DFT results

Task: estimate the r2SCAN meta-GGA result for V2TiO4 in Imma.
Answer: magnetic moment 0.0 Bohr magnetons per atom

Task: estimate the GGA-PBEsol result for Ga2AlIn3Sb6 in P31m.
Answer: V/N 32 Å³ per atom

Task: estimate the GGA-PBEsol result for Y2SrTe4 in P2/m.
Answer: B_0 33 GPa

Q: What does GGA-PBEsol give for Cu3Au-type Pt3Hf?
A: The V/N is 16 Å³ per atom.
In the lab, Pt3Hf (P63/mmc) shows a volume of 15.83 Å³/atom (diffraction).

Task: estimate the DFT-LDA result for V2Nb2Ta in Cmcm.
Answer: V/N 15 Å³ per atom

Q: What does r2SCAN meta-GGA give for ordered SrZn1.5Cd0.5GeSi in C2?
A: The mean separation ⟨d⟩ between zinc and its 4 closest neighbors is 2.592 Å and the mean separation ⟨d⟩ between cadmium and its 4 closest neighbors is 2.688 Å.

Q: What does PET-MAD-S 1.6 (machine-learned potential) give for ordered Al0.25In0.25Ga0.5As0.75Sb0.25 in Amm2 ((001) plane strained biaxially by +4.5%, remaining dimensions unchanged)?
A: The E(ε) − E(0) is 38.49 meV atom⁻¹ and the average in-plane stress (tensile positive) is 4.877 GPa.

Q: What does r2SCAN meta-GGA give for IrMn in Pmma (remark: not the ground state; doubtful)?
A: The wavenumber of the lowest-lying optical phonon at the Brillouin zone centre (negative if imaginary) is 108.2 cm⁻¹.

Task: estimate the r2SCAN meta-GGA result for ordered Hg0.5Zn0.5SnSb2 in I-4 (external pressure of 4.5 GPa).
Answer: cell length a 6.257 Å, cell parameter along the c axis 12.51 Å, ρ_calc 6.720 g/cm³, mean nearest-neighbour distance 2.643 Å and Hg-site bond length averaged over the 4 nearest neighbours 2.727 Å

Task: estimate the r2SCAN meta-GGA result for ordered Ge0.75Si0.25O2 in P2/m.
Answer: Voigt–Reuss–Hill shear modulus 164.6 GPa, E_Hill 409.4 GPa, polycrystalline Poisson's ratio ν (Hill average) 0.244, polycrystalline longitudinal sound velocity 9.165 km/s and shear sound speed (polycrystalline) 5.335 km/s

Task: estimate the GGA-PBEsol result for YCsSe2 in R-3m.
Answer: single-crystal elastic constant C13 23.72 GPa, single-crystal elastic constant C33 76.99 GPa, single-crystal elastic constant C44 24.78 GPa, polycrystalline Poisson's ratio ν (Hill average) 0.250, polycrystalline longitudinal sound velocity 3.719 km/s and shear sound speed (polycrystalline) 2.147 km/s

Task: estimate the HSE06 hybrid DFT result for Mg3PBr3 in Pm-3m.
Answer: V/N 23 Å³ per atom

Task: estimate the OFR2 result for SiSn in R-3m (+0.5% uniaxial strain along [0001]).
Answer: DOS near E_F (about ±0.2 eV) 0.215 states/eV per atom, Fermi-surface average of v_F 4.496 10⁵ m/s, E(ε) − E(0) 0.048 meV atom⁻¹ and tension-positive uniaxial stress 0.542 GPa

Q: What does HISS give for Cs2MgI3Br in Immm?
A: The theoretical band gap is 4.4 eV.

Q: What does GGA-PBEsol give for ordered CdTe0.75Se0.25 in P-43m?
A: The theoretical band gap is 0.5 eV.

Q: What does r2SCAN meta-GGA give for Sc6P3TeSe2 in C2/m (in the unit cell of Sc6As3TeSe2)?
A: The DOS near E_F (about ±0.4 eV) is 0.435 states/eV per atom.

Q: What does GGA-PBEsol give for HfGeO4 (hafnium germanate) in I41/a (under biaxial strain of +2.4% in the (001) plane)?
A: The total (electronic + ionic) dielectric constant is 19.

Q: What does OFR2 give for MgZnS2 in P-4m2?
A: The relative total energy (R3m phase taken as zero) is -2.28 meV atom⁻¹.

Task: estimate the r2SCANh result for FeInF6 in P-1.
Answer: theoretical band gap 4.2 eV

Task: estimate the r2SCAN meta-GGA result for TaBa2ScO6 in Amm2 (in the unit cell of ScPb2TaO6) (remark: doubtful: two programs disagree under PBEsol).
Answer: theoretical smallest direct gap 2.047 eV
In the lab, unstrained TaBa2ScO6 (Fm-3m) shows a band gap of 4.66 eV (powder, diffuse reflectance).

Task: estimate the revTPSS result for Al3Rh2Mn in P4/mmm.
Answer: magnetic moment 0.4 Bohr magnetons per atom

Q: What does HSE06@PBE give for ordered AlP0.5As0.25Sb0.25 in Pmm2?
A: The theoretical band gap is 1.2 eV.

Task: estimate the r2SCAN meta-GGA result for BeCu2GeTe3Se in P1.
Answer: ρ_calc 5.748 g/cm³, mean nearest-neighbour distance 2.396 Å, cell length a 5.813 Å, b lattice parameter 5.835 Å, cell parameter along the c axis 7.012 Å and mean separation ⟨d⟩ between tellurium and its 4 closest neighbors 2.550 Å

Task: estimate the rVV10 result for Zr3Se4Te2 in P-3m1.
Answer: wavenumber of the lowest-lying optical phonon at the Brillouin zone centre (negative if imaginary) 20.45 cm⁻¹